DFT results

According to LDA, H4MnO2Cl2 in C2/m (+3% uniaxial strain along [001]) (remark: not the ground state) has a largest spin moment on one atom of 4.337 μB. At the HSE06 level, NaMnAsO4 in I-4 (spins up-up-down) shows a largest spin moment on one atom of 4.502 μB and an energy relative to the parallel start of -1.835 meV per Mn atom. At the LDA+U level, CaCrF6 in #148 shows a largest spin moment on one atom of 1.728 μB. At the PBE+U level, GdAu3Pb6 in Cmcm shows a largest spin moment on one atom of 7.100 μB. According to r2SCAN, NdSF in P4/nmm has a largest spin moment on one atom of 2.711 μB and a median energy of the optical transitions of 6.435 eV. At the PBE+U level, KCo2F5 in #74 shows a largest spin moment on one atom of 2.790 μB. According to r2SCAN, NbCoNiAl in #131 (remark: doubtful) has a largest spin moment on one atom of 1.376 μB and an energy relative to the F-43m order of -29.12 meV/atom. According to HSE06, Ni3As2O8 in #2 (remark: doubtful: the run may have ended in a false, metastable or unconverged electronic or spin state) has a largest spin moment on one atom of 1.758 μB. In experiments on RbMnSb (P4/nmm), the ordered moment is 4.22 μB (for Mn, at 9.9 K, by neutron diffraction). At the LDA level, RbMnSb in #129 shows a largest spin moment on one atom of 3.625 μB. When MnS2 (pyrite, Pa-3) is measured, the ordered moment is 5 μB (for Mn). According to TM, MnS2 in R-3m has a largest spin moment on one atom of 2.925 μB. At the PBEsol level, CoAg3 in #221 shows a largest spin moment on one atom of 1.626 μB, a Poisson's ratio (Hill average) of 0.366, a longitudinal speed of sound in a polycrystal of 4.179 km/s, a transverse speed of sound in a polycrystal of 1.920 km/s and an elastic Debye temperature of 259.6 K. According to HSE03, Co2CrGaO6 in #146 (+0.8% (0001) biaxial strain) has a largest spin moment on one atom of 2.823 μB and a median energy of the optical transitions of 4.333 eV. At the r2SCAN level, SrPdFeF6 in #163 shows a largest spin moment on one atom of 4.230 μB. At the HSE06 level, BaLaNiSbO6 in #8 shows a largest spin moment on one atom of 1.742 μB. At the PBEsol+U+SOC level, zircon-type gadolinium vanadate shows a largest spin moment on one atom of 6.807 μB and a largest orbital moment on one atom, in size of 0.008 μB. According to LDA, Cr2AgS4 in #227 (tetrahedral spin order) has a largest spin moment on one atom of 2.276 μB and an energy relative to the parallel start of 98.56 meV per Cr atom. At the HSE06 level, ferrous metasilicate (FeSiO3) in #51 shows a largest spin moment on one atom of 3.688 μB. At the rVV10 level, NiOF3 in #12 (-2.4% strain along [010], no Poisson relaxation) (remark: doubtful: the cell isn't fully relaxed) shows a largest spin moment on one atom of 1.887 μB, an energy relative to the unstrained cell of 2.588 meV/atom and a uniaxial stress, positive in tension of -2.881 GPa. At the HSE12 level, cobalt pernitride (CoN2) in #58 shows a largest spin moment on one atom of 0.315 μB. At the DD-RSH-CAM level, SrReF6 in R-3m (on the lattice of BaReF6) shows a largest spin moment on one atom of 1.910 μB. At the r²SCAN+D3(BJ) level, C8H5NiS5 in #4 (external pressure of 3 GPa) shows a largest spin moment on one atom of 0.451 μB. At the r²SCAN+rVV10 level, MnSnS3 in #11 (antiferromagnetic order between adjacent (010) planes) shows a largest spin moment on one atom of 4.017 μB. According to HSE06, TaVPt2Se8 in #2 has a largest spin moment on one atom of 1.894 μB. At the rVV10 level, RuF2I2 in Cmmm (remark: doubtful: the result may have an error that comes from the set-up or the analysis) shows a largest spin moment on one atom of 0.973 μB.